First-principles data

Compound	Symmetry	Case	measured	Functional	Result
tetragonal BaZrN$_{2}$	I$\bar{4}$2d	-	BaZrN2 (P4/nmm): smallest direct gap 1.99 eV (298 K, diffuse reflectance)	HSE06	calculated smallest direct gap 3.155 eV
orthorhombic RbAu$_{2}$PS$_{4}$	I222	-	-	r2SCAN+rVV10	calculated smallest direct gap 1.865 eV
SrBa2Br5Cl	Cm	-	-	B1WC	calculated smallest direct gap 5.684 eV
Cd2Hg2ZnS5	R3m	+1.5% biaxial strain in the (0001) plane, other dimensions held	-	HSE06	calculated smallest direct gap 1.122 eV; energy relative to the unstrained cell 4.604 meV/atom; mean in-plane stress, positive in tension 1.946 GPa
tetragonal Ag$_{2}$HgO$_{4}$	I4$_{1}$/a	-	-	HISS	calculated smallest direct gap 2.436 eV
Mg1 S1 Sc2 Se1 Te2	#1	-	-	RS-DDH	calculated smallest direct gap 2.757 eV
Ag2 Ge1 S2 Te2 Zn1	#42	-	-	HSE06	calculated smallest direct gap 0.396 eV
rhombohedral ordered AlP$_{0.5}$As$_{0.5}$	R3m	+2.25% biaxial strain in the (0001) plane	-	RS-DDH	calculated smallest direct gap 2.522 eV
trigonal RbAlSbH	P3m1	-	-	PBEsol	calculated smallest direct gap 1.699 eV
monoclinic CaBiS$_{3}$	C2/m	on the lattice of CaBiSe3	-	r2SCAN	calculated smallest direct gap 1.976 eV
orthorhombic Cs$_{2}$AuAs	Cmcm	-1.5% biaxial strain in the (001) plane	-	HSE06	calculated smallest direct gap 1.627 eV
trirutile magnesium ditantalate	-	-	optical gap 4.28 eV (at an unstated temperature, from the absorption edge in transmission, on a single crystal)	HSE06	calculated smallest direct gap 4.495 eV
antifluorite dimagnesium silicide	-	+2% biaxial strain in the (111) plane, other dimensions held	unstrained Mg2Si (fluorite, Fm-3m): smallest direct gap 2.1 eV (Γ15 to Γ1 transition, from optical spectra)	r2SCAN0	calculated smallest direct gap 3.236 eV; energy relative to the unstrained cell 7.449 meV/atom; mean in-plane stress, positive in tension 2.854 GPa
orthorhombic Y$_{4}$GaAs$_{5}$	Imm2	-	-	HSE06	calculated smallest direct gap 2.055 eV
rhombohedral MgPb$_{3}$SnS$_{5}$	R3m	-3.6% uniaxial strain along [0001], other dimensions held	-	PBE0-1/3	calculated smallest direct gap 1.396 eV; energy relative to the unstrained cell 10.22 meV/atom; uniaxial stress, positive in tension -3.796 GPa
orthorhombic BaMgS$_{2}$	Cmcm	-	-	HSE03	calculated smallest direct gap 3.217 eV
SnZn3Se4	R3m	-	-	CAM-B3LYP	calculated smallest direct gap 3.905 eV
trigonal MgBe$_{5}$S$_{2}$Te$_{4}$	P3m1	-1.5% uniaxial strain along [0001]	-	HSE06	calculated smallest direct gap 1.904 eV; energy relative to the unstrained cell 2.022 meV/atom; uniaxial stress, positive in tension -2.043 GPa
Cd2Mg2S3Se	Pmm2	-	-	HISS+SOC	calculated smallest direct gap 3.200 eV
rhombohedral magnesium metatitanate (MgTiO$_{3}$)	R32	-	MgTiO3 (geikielite, R-3): band gap 3.7 eV	mBJ	calculated smallest direct gap 2.972 eV
orthorhombic In$_{2}$TlAl$_{2}$Sb$_{5}$	Imm2	at 1.5 GPa	-	HSE06	calculated smallest direct gap 0.671 eV
tetragonal scandium orthotantalate (ScTaO$_{4}$)	I$\bar{4}$m2	-2.25% uniaxial strain along [001]	-	HSE06	calculated smallest direct gap 3.975 eV
monoclinic SnPtS$_{2}$Te$_{2}$	P2/m	-	-	HSE12s	calculated smallest direct gap 0.664 eV
monoclinic Tl$_{3}$TeBr	C2/m	+3% biaxial strain in the (100) plane	-	HSE06	calculated smallest direct gap 1.063 eV; energy relative to the unstrained cell 3.386 meV/atom; mean in-plane stress, positive in tension 0.401 GPa
orthorhombic BeZn$_{4}$SeTe$_{4}$	Imm2	+0.5% biaxial strain in the (100) plane	-	HSEsol	calculated smallest direct gap 2.228 eV
monoclinic Pb$_{6}$SSe$_{5}$	C2/m	+1% biaxial strain in the (100) plane, other dimensions held	-	HSE06	calculated smallest direct gap 0.875 eV; energy relative to the unstrained cell 2.054 meV/atom; mean in-plane stress, positive in tension 1.114 GPa
trigonal ordered Hg$_{0.375}$Zn$_{0.625}$S$_{0.625}$Se$_{0.375}$	P3m1	+1.2% biaxial strain in the (0001) plane	-	HSE06	calculated smallest direct gap 0.827 eV; energy relative to the unstrained cell 2.266 meV/atom; mean in-plane stress, positive in tension 1.278 GPa
rhombohedral potassium tantalum oxide (KTaO$_{3}$)	R$\bar{3}$	-	KTaO3 (Pm-3m): smallest direct gap 4.35 eV (single crystal, spectroscopic ellipsometry)	HSE06	calculated smallest direct gap 6.339 eV
CsKAu2F8	Imm2	-	-	LDA	calculated smallest direct gap 2.519 eV
chalcopyrite lithium selenogallate	-	-	band gap 3.3 eV (powder, diffuse reflectance)	evGW0@r2SCAN	calculated smallest direct gap 3.908 eV
trigonal ZrPtSSe$_{3}$	P3m1	+2.25% biaxial strain in the (0001) plane	-	HISS+SOC	calculated smallest direct gap 1.322 eV
orthorhombic Al$_{4}$InP$_{3}$Se$_{3}$	Pmm2	-	-	RS-DDH	calculated smallest direct gap 2.304 eV